Task: estimate the SevenNet-0 (machine-learned potential) result for Sn6B3O9Br2Cl (R3).
Answer: formation energy -1.70 eV/atom

Q: What does r2SCAN+SOC give for the (112̄0) surface plane of SrMg₂Rh (R3m, rhombohedral) (4.6 Å slab) (remark: doubtful: it includes the strain energy of another functional's geometry)?
A: The surface energy is 0.61 J/m2.

Q: What does DFT (r2SCAN) give for a Nb-for-Cd substitution (Nb_Cd) in hexagonal cadmium(II) selenide (25% Nb substitution)?
A: The lattice constant a is 4.334 Å, the lattice constant c is 6.987 Å, the mean distance from the doped site to its 4 nearest neighbours is 2.585 Å and the change in volume per atom is -1.780 %.

Q: What does DFT (r2SCAN) give for TiNb2Mo5 (I4/mmm)?
A: The density of states within about 0.4 eV of the Fermi level is 0.776 states/eV per atom.

Q: What does HISS give for a neutral missing Bi atom (v_Bi) in Ga₂BiSbO₈ (Cmmm, orthorhombic) (48-atom supercell) (remark: doubtful: the result may have an error that comes from the set-up or the analysis)?
A: The calculated widest gap near the Fermi level is 1.714 eV.

Task: estimate the DFT (r2SCAN) result for the (101̄0) surface plane of Mg₂Ir₃Sb (P3̄m1, trigonal) (15.3 Å slab).
Answer: mean distance to the nearest neighbour 2.614 Å, distance between the film's outermost nuclei 14.25 Å and shortest distance between two atoms 2.482 Å

Task: estimate the DFT (r2SCAN) result for Pd substituting for Pt in NbMo5Pt2 (P-4m2) (1 in 8).
Answer: density of states within about 0.4 eV of the Fermi level 1.018 states/eV per atom

Task: estimate the DFT (PBEsol) result for a Ni-for-Ir substitution (Ni_Ir) in iridium diphosphide (P2₁/c, monoclinic) (site fraction 1/12).
Answer: substitution energy 1.68 eV

Task: estimate the DSH result for a neutral missing Br atom (v_Br) in Tl₂PdBr₄ (P4/mmm, tetragonal) (28-atom supercell) (remark: doubtful).
Answer: calculated widest gap near the Fermi level 2.780 eV

Task: estimate the DFT (r2SCAN) result for Ag4Au2Cu (Immm).
Answer: volume 16.6 Å³/atom

Q: What does hybrid DFT (HSE06) give for GaAl2N3 (P31m)?
A: The calculated widest gap near the Fermi level is 4.774 eV and the calculated gap between filled and empty levels is 4.774 eV.
In the lab, GaAl2N3 (alloy, P63mc) shows a band gap of 4.87 eV (film, optical transmittance and reflectance).

Q: What does DFT (r2SCAN) give for a neutral missing F atom (v_F) (site 3 of 3) in PdAg₂F₅ (P1̄, triclinic) (32-atom supercell) (remark: doubtful)?
A: The net spin moment of the cell is 3 μB.

Task: estimate the hybrid DFT (HSE06) result for a (11-20) film of GdCuO2 (about 7 Å thick (on the ordered crystal's own axes), with La for the outermost Gd).
Answer: calculated band gap 3.07 eV

Q: What does HSE12 give for a neutral missing Ga atom (v_Ga) (site 2 of 3) in Ba₂Pt₃PdGa₄ (C222, orthorhombic) (30-atom supercell)?
A: The density of states within about 0.4 eV of the Fermi level is 0.381 states/eV per atom.

Q: What does DFT (PBEsol) give for the (100) surface plane of BaCo₂Ge₂ (I4/mmm, tetragonal) (5.9 Å slab)?
A: The mean distance to the nearest neighbour is 2.435 Å, the distance between the film's outermost nuclei is 4.565 Å and the shortest distance between two atoms is 2.197 Å.

Task: estimate the DFT-LDA result for the (010) surface of BaNb2O6 (C2/m) (7.8 Å film).
Answer: ionization energy 6.41 eV

Task: estimate the PET-OMat-S (machine-learned potential) result for a neutral missing S atom (v_S) (site 1 of 2) in Cd₂SSe (P1̄, triclinic) (36-site supercell, all Δμ = 0 relative to the elemental phases).
Answer: formation energy 1.61 eV

Task: estimate the hybrid DFT (HSE06) result for the (110) surface plane of RuIrCuAl (P4mm, tetragonal) (4.0 Å slab).
Answer: work function 4.87 eV

Q: What does PBEsol+DMFT give for Rh substituting for Be in zinc-blende BeSe (F-43m) (1 in 27)?
A: The largest lasting moment of a d shell in the paramagnet is 2.168 μB and the largest instantaneous moment of a d shell is 2.302 μB.

Task: estimate the DFT (r2SCAN) result for neutral Ge on the Sn site (Ge_Sn) (next to 3 C and 1 Ge) in Sn₂Si₆C₅Ge₃ (Pm, monoclinic) (32-atom supercell).
Answer: density of states within about 0.4 eV of the Fermi level 0.152 states/eV per atom

Q: What does hybrid DFT (HSE06) give for SrMg₃C₈ (Cm, monoclinic)?
A: The mean distance from Mg to its 9 nearest neighbours is 2.566 Å and the mean distance from Sr to its 9 nearest neighbours is 2.733 Å.

Task: estimate the SCAN+rVV10 result for a Sn-for-Sb substitution (Sn_Sb) in BaLaSb (I4/mmm, tetragonal) (site fraction 1/10).
Answer: density of states within about 0.4 eV of the Fermi level 0.992 states/eV per atom

Task: estimate the DFT-LDA result for HfTiMo₂N₂ (Imma, orthorhombic) (remark: doubtful: it includes the strain energy of another functional's geometry).
Answer: formation energy -1.38 eV/atom

Task: estimate the vdW-DF-C09 result for a (010)-oriented film of Sc₂PtPdGa₄ (thickness ≈ 8 Å, indices referred to the ordered cell, Sn substituted for the outermost Ga).
Answer: work function 3.94 eV